Calculated properties

[LDA] copper (Cu): calculated VBM–CBM gap = 0.00 eV; vs expt.: band gap = 0 eV (a metal, no gap)
[vdW-DF-cx] MgSn2 (space group R32), on the lattice of MgIn2: calculated VBM–CBM gap = 0.00 eV
[LDA] sodium indium iodide (Na2InI3) (space group #71): calculated VBM–CBM gap = 2.04 eV
[revM06] Rb3SeO4H (space group #215), in the unit cell of Cs3SeO4H: calculated VBM–CBM gap = 5.00 eV